formula; symmetry; theory; remark; result; observed
RuLaSi; #109; DFT (PBE); -; V/N 21.7 Å³/atom; RuLaSi (P4/nmm): volume = 20.92 Å³/atom (diffraction)
Mg₅SrAs₄; #164; r2SCAN+rVV10; -; magnetic moment 0.00 μ_B/atom; -
ZrHfN₂; #166; DFT (r2SCAN); -; V/N 11.8 Å³/atom; -
WNb₅; #65; anisotropic Eliashberg theory in PBEsol; -; T_c (aniso. Eliashberg) 8.0 K; -
α-TeO₂; -; DFT (r2SCAN); -; "maximum phonon frequency ω_max at the Gamma point (no NAC) 779 1/cm; frequency of the most intense Raman mode in the 120–400 cm⁻¹ range 148 1/cm; absolute Raman efficiency of the dominant line in the 120–400 cm⁻¹ window 995.1 10⁻⁹ per cm and steradian; differential Raman cross-section per unit volume summed over all non-LO lines between 120 and 400 cm⁻¹ 1823.3 10⁻⁹ per cm and steradian; area of the dominant Raman band in the 120–400 cm⁻¹ window normalised to the whole-spectrum area 21 %"; highest zone-centre phonon = 784 cm⁻¹ (alpha-TeO2 tetragonal, single crystal, polarized Raman)
Sb₂OS₂; #14; r2SCAN+D4; -; calculated density 4.93 g/cm³; Sb2OS2 (kermesite, P-1): density = 4.68 g/cm³ (specific gravity)
CdCl2-type CdBr₂; -; r2SCAN, of the electrons alone, at long wavelengths; -; "birefringence 0.172; refractive index 1.941"; refractive index = 2.027 (at 589 nm, middle principal value)
V₂ZrO₆F₂; #164; r2SCAN+rVV10; without LO-TO splitting; highest-frequency Γ mode without LO–TO splitting 1029 1/cm; -
ScOCl; R-3m; r2SCAN+rVV10; -; V/N 16.2 Å³/atom; -
Sb(NH2)S; Immm; r2SCAN with independent particles and optB86b-vdW's gap, at long wavelengths; -; "static birefringence Δn (IPA) 5.144; zero-frequency IPA refractive index n(0) 4.95"; -
FeSr₂TlO₅; #123; DFT (r2SCAN); -; V/N 13.8 Å³/atom; -
PtTe₂; #164; DFT (r2SCAN); -; magnetic moment 0.00 μ_B/atom; -
ThRe2Si2; Imma; DFT (r2SCAN); -; formation energy -0.61 eV per atom; -
K3Ba3AsP2; P-62m; r2SCAN+rVV10; -; calculated E_gap 0.94 eV; -
BaTl₂Te₂; #166; r2SCAN+rVV10; -; "calculated density 6.97 g/cm³; energy above the convex hull of competing phases 19 meV/atom; atomization energy per atom 3.42 eV per atom"; -
TlLi₂Sb; #225; hybrid DFT (HSE06); -; "high-frequency dielectric constant 41.44; frequency of the softest optical mode at the Brillouin-zone center 51 1/cm; max. Gamma-point phonon frequency (incl. LO/TO splitting) 239 1/cm"; -
Al₅CuHf₂; #123; DFT (r2SCAN); -; magnetic moment 0.00 μ_B/atom; -
GaY₂TlS₄; #166; DFT (r2SCAN); -; conduction-band effective mass 1.32 m_e; -
YRhSn2; Cmcm; DFT (r2SCAN); -; V/N 21.7 Å³/atom; -
PdLaH₃; #221; DFT (r2SCAN); -; "maximum phonon frequency ω_max at the Gamma point (no NAC) 967 1/cm; frequency of the lowest-lying optical mode 68 1/cm; frequency of H vibrating in phase with its periodic images 761 1/cm"; -
LiSbS₂; #15; hybrid DFT (HSE06); -; magnetic moment 0.00 μ_B/atom; -
Na₁₀K₁₁Cl₂₁; #44; r2SCAN+rVV10; without LO-TO splitting; highest-frequency Γ mode without LO–TO splitting 230 1/cm; -
BiCuSr; #194; hybrid DFT (HSE06); -; formation energy -0.69 eV per atom; -
IrYP; #187; DFT (r2SCAN); -; "solar-weighted absorptance of a planar surface 45 %; plasmonic FOM (−Re ε/Im ε) at 633 nm 0.30; 633 nm reflectivity 60 %; luminous transmittance in daylight (10 nm film) 39 %; reflectivity difference ΔR between polarisations at λ = 633 nm 16 points"; -
Li3In; P4/mmm; DFT (r2SCAN); -; "highest magnetic moment on any atom 0.08 μB; saturation magnetisation μ_0M_s 0.03 T; magnitude of the spin polarization at the Fermi level 12 %; E(lowest non-FM order) − E(FM) 13 meV per magnetic atom"; -
Se₂Cl₂; #54; r2SCAN+D4; -; "principal component of the electric field gradient at the chlorine nucleus 34.71 10²¹ V/m²; EFG asymmetry parameter η at Cl 0.11; ³⁵Cl NQR frequency 34.35 MHz; C_Q(³⁵Cl) 68.57 MHz"; -
Bi2GeTeSe3; R3m; r2SCAN+rVV10; -; magnetic moment 0.00 μ_B/atom; -
GaCd₂AgTe₄; #121; r2SCAN+rVV10; -; formation energy -0.40 eV per atom; -
Al₃MoB₈; #69; DFT (r2SCAN); -; magnetic moment 0.00 μ_B/atom; -
Ir₂ScLu; #225; phonons alone in r2SCAN, at 300 K; -; electronic mean free path ℓ at T = 300 K calculated with r²SCAN 78.6 nm; -
Ta₂H₇SiAs₃O₁₈; #1; DFT (r2SCAN); -; energy above the convex hull of competing phases 29 meV/atom; -
Pb₃IBrF₄; #107; r2SCAN+rVV10; without LO-TO splitting; highest-frequency Γ mode without LO–TO splitting 339 1/cm; -